Calculations on Al3PAs2 in P6_3mc, #186 with sX-LDA yield a computed energy gap of 2.0 eV.

Calculations on BaSrMgAs2 in Cmc21 (at 0.5 GPa) with DFT-HSE06 yield a computed energy gap of 1.5 eV.

With SCAN, we obtain for GeSi2 in I-4m2, #119 a computed energy gap of 0.8 eV.

Calculations on Bi4As2TeSe3 in Cm, #8 with DFT-PBEsol yield a computed energy gap of 0.0 eV.

Calculations on CuCs5As2 in R-3m, #166 with DFT-HSE06 yield a computed energy gap of 1.4 eV.

Calculations on HfSnO3 in P2_1/m, #11 with DFT-HSE06 yield a computed energy gap of 2.4 eV.

With vdW-DF3-opt2, we obtain for AuS2Cl in C222_1, #20 a computed energy gap of 1.0 eV.

Calculations on Si3GeTe4I4 in P1, #1 ((010) in-plane biaxial strain of -0.75%) with HSE06+D3(BJ) yield a computed energy gap of 1.4 eV.

With DFT-HSE06, we obtain for AlInP2 in P-4m2, #115 a computed energy gap of 2.3 eV. Measurements on In0.5Al0.5P (zincblende random alloy, F-43m) find a smallest direct gap of 2.6 eV (film, low-temperature optical absorption).

With DFT-HSE06, we obtain for V2ZrHfGe2 in P4mm, #99 a computed energy gap of 0.0 eV.

Calculations on PdK2Se2 in Immm, #71 with r2SCAN+D3(BJ) yield a computed energy gap of 1.1 eV.

With DFT-r2SCAN, we obtain for CsCl2 in I4/mmm, #139 (uniaxial [100] strain of -1.5%, laterally clamped) a computed energy gap of 2.6 eV.

Calculations on TiCo2Si2 in I4/mmm, #139 (at the lattice parameters of Co2HfSi2) with r2SCAN+SOC yield a computed energy gap of 0.0 eV.

Calculations on In3Nb2HfTi6 in Cmmm, #65 ((001) in-plane biaxial strain of +1.2%) with HSE12+SOC yield a computed energy gap of 0.0 eV.

With DFT-HSE06, we obtain for MoHfS2Te2 in P3m1, #156 a computed energy gap of 0.0 eV.

Calculations on Mo2PtNbS8 in P-6m2, #187 with HSE06+D3(BJ) yield a computed energy gap of 0.0 eV.

Calculations on ScGeSbS4 in R3m with HSEsol yield a computed energy gap of 0.8 eV.

Calculations on InHfSe2 in R-3m, #166 with DFT-PBEsol yield a computed energy gap of 0.0 eV.

With OFR2, we obtain for GaInMg2Ba in I4mm, #107 a computed energy gap of 0.0 eV.

Calculations on FeB-type titanium monosilicide ((100) in-plane biaxial strain of +1.6%) with DFT-HSE06 yield a computed energy gap of 0.0 eV. Measurements on unstrained TiSi (Pnma) find a band gap of 0 eV (metallic, no gap).

Calculations on Mg2SeTe in I-42d, #122 with PBEsol+SOC yield a computed energy gap of 2.0 eV.

Calculations on MoTaZrSi6 in P2, #3 with HISS+SOC yield a computed energy gap of 0.0 eV.

With DD-r2SCANH, we obtain for silver indium telluride in I-42m, #121 ((110) in-plane biaxial strain of -1%) a computed energy gap of 1.9 eV. Measurements on unstrained AgInTe2 (I-42d) find a band gap of 1.0 eV (approximate).

With HSE12s, we obtain for In5AlN3P3 in P3m1 a computed energy gap of 0.0 eV.

Calculations on Al2GaN3 in I4/mmm, #139 (-2.4% biaxial strain parallel to (001), zero out-of-plane strain) with DFT-HSE06 yield a computed energy gap of 4.3 eV. In the lab, Al2GaN3 (alloy, P63mc) shows a band gap of 4.87 eV (film, optical transmittance and reflectance).

Calculations on wurtzite magnesium selenide ((0001) in-plane biaxial strain of -1%) with r2SCAN+D3(BJ)-ATM yield a computed energy gap of 3.5 eV. In the lab, unstrained MgSe (zinc blende, F-43m) shows a band gap of 4.05 eV (300 K).

With GW (G0W0@r2SCAN), we obtain for InAl2GaAs2Sb2 in Pm (+1.5% biaxial strain in the (010) plane, other dimensions held) a computed energy gap of 0.7 eV.

Calculations on double perovskite MoZnBa2O6 with DFT (LDA) yield a computed energy gap of 2.2 eV.

With DFT-r2SCAN, we obtain for Al2GaP3 in I-4m2, #119 (at 2 GPa) a computed energy gap of 1.9 eV.

With DFT-HSE06, we obtain for HfZrO4 in Pmn21 (+1.5% uniaxial strain along [100]) a computed energy gap of 4.8 eV.

With revM06, we obtain for In5GaP5As in P3m1 a computed energy gap of 2.4 eV.

With r2SCAN+SOC, we obtain for LaScCu2 in P4/mmm (on the lattice of LaScZn2) a computed energy gap of 0.0 eV.